Simulation summary

1. orthorhombic Fe3AuO [Cmcm]: DFT-r2SCAN density of states within about 0.4 eV of the Fermi energy 0.460 states/eV per atom, DOS spin polarization near E_F -53.21 %, largest on-site spin moment 3.197 Bohr magnetons
2. trigonal CdZn3S3Se [P3m1], Ga substituting for Cd (GaCd) (next to 4 S), on 1 of 8 sublattice sites: DFT-PBEsol (remark: doubtful: the moment doesn't fit the electron count, so bands are partly filled on this k-mesh) net spin magnetic moment per cell 0.751 Bohr magnetons, largest on-site spin moment 0.147 Bohr magnetons
3. orthorhombic Zr2ZnSi [Amm2], neutral Zr vacancy (VZr) (next to 3 Si and 4 Zn), calculated in a cell of 28 atoms: DFT-PBEsol density of states within about 0.4 eV of the Fermi energy 0.716 states/eV per atom
4. monoclinic MnAlTe4 [P2/m]: r2SCAN+rVV10 density of states within about 0.2 eV of the Fermi energy 0.457 states/eV per atom, DOS spin polarization near E_F 21.10 %, largest on-site spin moment 3.518 Bohr magnetons
5. monoclinic Sr6N2OF3 [C2/m], (010) surface, 5.6 Å slab: DFT-r2SCAN E_vac − E_F 2.3 eV
6. monoclinic CaAuBiSe3 [P21/m], (100) surface, 15.1 Å slab: HSEsol electron affinity 4.2 eV
7. famatinite-type Cu3SbSe4, Rh substituting for Sb (RhSb), on 1 of 4 sublattice sites: DFT-r2SCAN cell parameter a 5.610 angstrom, cell length c 11.20 angstrom, ⟨d⟩ from the doped site to its 4 NNs 2.386 angstrom, lattice volume change on a per-atom basis -2.650 %
8. SrLa2Sn2 [P4/mbm], (100) surface, 4.5 Å film: DFT-r2SCAN E_vac − E_F 2.5 eV
9. trigonal Cs2ScCoBr6 [P-3m1], (10-10) surface, 13.1 Å slab: DFT-PBEsol ionization potential 3.3 eV
10. monoclinic CdAl4As2P2S [Pm]: PBEsol+D3(BJ) directional harmonic mean hole mass ⟨1/m_h*⟩⁻¹ 0.329 m₀
11. hexagonal ThPtAl [P-62m], (10-10) surface, 18.7 Å slab: PET-OMat-S (machine-learned potential) γ_surf 1.3 J/m²
12. rhombohedral FeCuO3 [R-3], neutral Cu-on-Fe antisite (CuFe), calculated in a cell of 40 atoms: r2SCAN+rVV10 (remark: not the ground state) net spin magnetic moment per cell 19 Bohr magnetons, largest on-site spin moment 1.935 Bohr magnetons
13. trigonal Mn9SiGe2 [P-3m1]: DFT (LDA) (remark: doubtful: it includes the strain energy of another functional's geometry) ΔE_mix vs. Pm-3m Mn3Ge and Pm-3m Mn3Si 44.58 meV/atom
14. orthorhombic CaCrO3 [Pnma], (001) surface, 5.2 Å slab: r2SCAN+rVV10 (remark: not the ground state) ionization potential 5.1 eV
15. trigonal AgAlSe2 [P3m1], (11-20) surface, 3.7 Å slab: optB88-vdW (remark: doubtful: the cells may differ in a second way, such as a distortion that only some of them made, so their differences needn't come from the stated change) calculated energy band gap 2.6 eV [lab value: bulk AgAlSe2 (I-42d): band gap = 2.7 eV (powder, diffuse reflectance)]
16. Sc2Fe3Si [P63/mmc], (10-10) surface, 12.7 Å film: DFT-HSE06 calculated energy band gap 0.0 eV